Calculated properties

orthorhombic CuSi2P3 (Cmc2_1) | HSEsol (remark: without LO-TO splitting) | maximum zone-center phonon frequency (no LO-TO splitting) 537 1/cm
monoclinic Al7O3(PO4)5 (C2) | DFT-r2SCAN (remark: without LO-TO splitting) | maximum zone-center phonon frequency (no LO-TO splitting) 1239 1/cm
triclinic Mg2Zn2Si3As6S (P1) | r²SCANh (remark: without LO-TO splitting) | maximum zone-center phonon frequency (no LO-TO splitting) 411 1/cm
orthorhombic Cs2Hf2Ge3Ta2O16 (Cmm2) | r²SCANh (remark: without LO-TO splitting) | maximum zone-center phonon frequency (no LO-TO splitting) 923 1/cm
triclinic V2Mo2O11 (P1) | r²SCAN+U (remark: without LO-TO splitting) | maximum zone-center phonon frequency (no LO-TO splitting) 1066 1/cm
cubic Sr8Zr3TiGe4O24 (Pm-3m) | PBE0 (remark: without LO-TO splitting) | maximum zone-center phonon frequency (no LO-TO splitting) 866 1/cm
monoclinic Li2HfWN4 (Pc) | DFT-r2SCAN (remark: without LO-TO splitting) | maximum zone-center phonon frequency (no LO-TO splitting) 915 1/cm
orthorhombic Ba2AgBiTi4O12 (Amm2) | r²SCANh (remark: without LO-TO splitting) | maximum zone-center phonon frequency (no LO-TO splitting) 841 1/cm
cubic tin(II) tungstate (SnWO4) (P2_13) | r²SCANh (remark: without LO-TO splitting) | maximum zone-center phonon frequency (no LO-TO splitting) 992 1/cm [experiment: highest zone-centre phonon 955.8 cm⁻¹ (Raman and infrared spectroscopy)]
orthorhombic CdIn3AsSe4 (C222_1) | r²SCAN+rVV10 (remark: without LO-TO splitting) | maximum zone-center phonon frequency (no LO-TO splitting) 243 1/cm
K2MgTe2 (Cmc21) | r²SCAN+rVV10 (remark: without LO-TO splitting) | maximum zone-center phonon frequency (no LO-TO splitting) 249 1/cm
orthorhombic titanium(IV) oxide (TiO2) (Pbcn) | DFT-HSE06 (remark: without LO-TO splitting) | maximum zone-center phonon frequency (no LO-TO splitting) 835 1/cm [experiment: TiO2 (rutile, P42/mnm): highest zone-centre phonon 826 cm⁻¹ (single crystal, B2g mode)]